Within DFT-r2SCAN, GeSi2N4 in I-42d is found to have an atomic volume of 10 Å3/atom.

V14Si5O24 in P-3m1 was studied in DFT-r2SCAN, where its atomic volume equals 10 Å3/atom.

Within r²SCAN+rVV10, Cs2SiSb2 in C2/c is found to have an atomic volume of 41 Å3/atom.

Within DFT-r2SCAN, Ba3TiO5 in I4/mcm is found to have an atomic volume of 18 Å3/atom.

Ra2MgO2F2 in I4/mmm was studied in DFT-r2SCAN, where its atomic volume equals 17 Å3/atom.

Within HSEsol, GdHf6TaO16 in P1 is found to have an atomic volume of 11 Å3/atom.

Y2ZnF8 in I-4 was studied in DFT-r2SCAN, where its atomic volume equals 14 Å3/atom.

BaMg3Ga2Ge2O10Cl2 in P21/m was studied in DFT-HSE06, where its atomic volume equals 14 Å3/atom.

Within DFT-r2SCAN, Al in Fm-3m is found to have an atomic volume of 16 Å3/atom. When it is measured, the volume is 16.41 Å³/atom (diffraction).

Within r²SCAN+rVV10, CuHgInTe3 in Cm is found to have an atomic volume of 31 Å3/atom.

Mg8Hg3Al2Se12S2 in P-4m2 was studied in r²SCAN+rVV10, where its atomic volume equals 26 Å3/atom.

Within r²SCAN+rVV10, Nb6I13F in Cc is found to have an atomic volume of 34 Å3/atom.

CrAsO4 in Cmcm was studied in DFT-r2SCAN, where its atomic volume equals 11 Å3/atom.

Sc4RuCl6 in Pbam was studied in r²SCAN+rVV10, where its atomic volume equals 25 Å3/atom.

Within DFT-r2SCAN, Ir19Al18Si24 in I4/mmm is found to have an atomic volume of 15 Å3/atom.

MgGa2SnN4 in I-4 was studied in DFT-r2SCAN, where its atomic volume equals 13 Å3/atom.

Within DFT-r2SCAN, Pt2AgP in Cmcm is found to have an atomic volume of 18 Å3/atom.

Within DFT-r2SCAN, Zr3Pt2CuInSn2 in Imm2 is found to have an atomic volume of 21 Å3/atom.

ordered SiSe0.25S1.75 in C2 was studied in DFT-r2SCAN, where its atomic volume equals 25 Å3/atom.

Ni6OsZn in Fm-3m was studied in DFT-r2SCAN, where its atomic volume equals 11 Å3/atom.

Within DFT-PBEsol, Bi6Cu5O12 in P-1 is found to have an atomic volume of 15 Å3/atom.

LiCaMgSiN3 in C2/m was studied in DFT-r2SCAN, where its atomic volume equals 12 Å3/atom.

Within PBE0, CaLuScO4 in Pnma is found to have an atomic volume of 12 Å3/atom.

TiWMn2 in Fm-3m was studied in DFT-r2SCAN, where its atomic volume equals 13 Å3/atom.